DFT results

revTPSS run on In4PAs2Sb in R3m finished: calculated VBM–CBM gap = 0.00 eV
rVV10 run on CrAlSe3 in Cmc21, orthorhombic finished: net magnetic moment μ = 0.60 Bohr magnetons per atom
DFT-PBEsol run on CaMo2O5 in P21/m, monoclinic finished: E_form = -2.08 eV/atom
r2SCAN+rVV10 run on silver gallium ditelluride in P3m1, trigonal, on the lattice of InGaTe2 finished: calculated VBM–CBM gap = 0.00 eV [measured: unstrained AgGaTe2 (I-42d): band gap 1.32 eV]
HISS run on InPS3Se in P1, triclinic, +3% uniaxial strain along [001], other dimensions held finished: calculated VBM–CBM gap = 3.61 eV
DFT-r2SCAN run on B3Al2As4Sb in R3m, rhombohedral finished: E_form = -0.05 eV/atom
DFT-PBEsol run on KCuCl2 in R-3m, rhombohedral finished: V/N = 35.2 Å3/atom
PBEsol+SOC run on CoPd5 in P-62m, hexagonal finished: net magnetic moment μ = 0.64 Bohr magnetons per atom